rhombohedral COSe (R3m, rhombohedral) ((10-10) biaxial strain, ε = +3%) was studied in TASK (remark: doubtful), where its hole mass (harmonic mean over directions) equals 3.423 m_e.
Within DFT (PBEsol), WAu4 (I4/m) (remark: doubtful: the average over energy may be far from the value at the Fermi level itself, and can even change the other way) is found to have a density of states within about 0.2 eV of the Fermi level of 0.944 states/eV per atom.
tetragonal SrO2 (I4/mmm, tetragonal) (+2% strain applied along the [100] axis) was studied in DFT (r2SCAN), where its volume equals 14.1 Å³ per atom. When unstrained SrO2 (I4/mmm) is measured, the volume is 13.76 Å³/atom (diffraction).
monoclinic Ta2WRu4Co (C2/m, monoclinic) was studied in PET-OMat-S (machine-learned potential), where its shear modulus (Hill average) equals 91.63 GPa, its Young's modulus (Hill average) equals 245.4 GPa, its Poisson's ratio (Hill average) equals 0.339, its longitudinal speed of sound in a polycrystal equals 5.152 km/s, its transverse speed of sound in a polycrystal equals 2.542 km/s and its elastic Debye temperature equals 346.3 K.
tetragonal Cs2SCl4Br2 (I4/mmm, tetragonal) was studied in hybrid DFT (HSE06), where its elastic Debye temperature equals 129.9 K.
Within MACE-MPA-0 (machine-learned potential), rhombohedral AgIn4 (R-3m, rhombohedral) is found to have a bulk modulus of 36 GPa.
Within DFT (LDA), monoclinic SiSe2 (P21/c, monoclinic) ([010] axis strained by -3%, remaining dimensions unchanged) is found to have a theoretical smallest direct gap of 2.084 eV.
Within hybrid DFT (HSE06), monoclinic Ba2SO (Cc, monoclinic) is found to have a volume of 28.9 Å³ per atom.
Within hybrid DFT (HSE06), trigonal V5Mo4 (P-3m1, trigonal) is found to have a volume of 13.9 Å³ per atom.
Within hybrid DFT (HSE06), Ba4CdO5 (I4/m) is found to have a formation energy of -2.20 eV per atom.
rhombohedral Mg2HgZn2Se5 (R3m, rhombohedral) was studied in DFT (r2SCAN), where its electron effective mass equals 0.13 electron masses.
Within HLE16, tetragonal Ca4Bi2O (I4/mmm, tetragonal) (under +1.2% shear between [001] and [100]) is found to have a hole mass (harmonic mean over directions) of 0.254 m_e.
Within PET-OMat-S (machine-learned potential), orthorhombic UWB4 (Cmmm, orthorhombic) ((001) biaxial strain, ε = +2%) is found to have a volume of 10.7 Å³ per atom.
Within SOGGA, tetragonal Ta4O5 (I4/m, tetragonal) is found to have a density of states within about 0.2 eV of the Fermi level of 0.308 states/eV per atom.
tetragonal TaPt7 (I4/mmm, tetragonal) was studied in hybrid DFT (HSE06), where its theoretical band gap equals 0.00 eV.
Within DFT (PBEsol), rhombohedral Re3ZrS4Te4 (R3m, rhombohedral) is found to have a formation energy of -0.58 eV per atom.
trigonal RbCaSbBr6 (P312, trigonal) was studied in DFT (PBEsol) (remark: doubtful), where its hole mass (harmonic mean over directions) equals 7.198 m_e.
Within DFT (r2SCAN), trigonal W2Mo2CrN5 (P3m1, trigonal) (P3m1 configuration, 4% heteroatomic pairs) is found to have a density of 11.55 g/cm³, a mean distance to the nearest neighbour of 2.141 Å, a lattice constant a of 2.835 Å and a lattice constant c of 28.17 Å.
tetragonal Al2SbBi (P-4m2, tetragonal) (keeping the Ga2SbBi lattice) was studied in DFT (LDA), where its elastic constant C33 equals 79.10 GPa, its elastic constant C44 equals 35.92 GPa, its Poisson's ratio (Hill average) equals 0.282, its longitudinal speed of sound in a polycrystal equals 4.122 km/s, its transverse speed of sound in a polycrystal equals 2.271 km/s and its elastic Debye temperature equals 243.2 K.
Within PBEsol+U, orthorhombic V2MoO8 (Cmm2, orthorhombic) (-1.5% strain applied along the [100] axis) is found to have a volume of 12.9 Å³ per atom. As measured, unstrained V2MoO8 (Cmm2) has a volume of 13.18 Å³/atom (diffraction).
orthorhombic VRh (Cmmm, orthorhombic) (-3% biaxial strain parallel to (001), zero out-of-plane strain) was studied in DFT (r2SCAN), where its mean distance to the nearest neighbour equals 2.429 Å, its shortest distance from Rh to its first shell of neighbours equals 2.575 Å and its longest distance from Rh to its first shell of neighbours equals 2.817 Å.
tetragonal MnCoPd2Ge8 (I4mm, tetragonal) was studied in MACE-MPA-0 (machine-learned potential) (remark: not the ground state), where its lowest optical phonon at the zone centre (negative if imaginary) equals -71.39 cm⁻¹.
trigonal V3Se2Te4 (P3m1, trigonal) was studied in r²SCAN+D3(BJ), where its formation energy equals -0.51 eV per atom.
Within SevenNet-0 (machine-learned potential), Fe2PdNi5 (Pmmm) is found to have a volume of 11.6 Å³ per atom.
W3TaSi8 (Cmmm) was studied in MACE-MPA-0 (machine-learned potential), where its bulk modulus equals 274 GPa.
Within DFT (PBEsol), tetragonal CaMnO2 (P4/mmm, tetragonal) (udud magnetic order) is found to have a mean distance to the nearest neighbour of 2.048 Å.
Within DFT (PBEsol), a nanosheet of GeBiSbTe4 is found to have an electron effective mass of 0.09 electron masses.
Within MS-PBEl, rhombohedral In4NAs2Sb (R3m, rhombohedral) (remark: doubtful: it includes the strain energy of another functional's geometry) is found to have a formation energy of 0.10 eV per atom.
Pt (Im-3m) was studied in DFT (LDA), where its density of states within about 0.2 eV of the Fermi level equals 0.948 states/eV per atom and its mean Fermi velocity equals 6.907 10⁵ m/s.
orthorhombic Mg3In2Ge3 (Immm, orthorhombic) was studied in PET-OMAD-S (machine-learned potential) (remark: without LO-TO splitting), where its highest zone-center phonon equals 241 cm⁻¹.
HfNiGa (P-62m) (-3% biaxial strain in the (0001) plane) was studied in rev-vdW-DF2, where its theoretical band gap equals 0.00 eV.
triclinic C14H4Cl6N4 (P-1, triclinic) was studied in DFT (LDA) (remark: doubtful), where its hole mass (harmonic mean over directions) equals 3.545 m_e.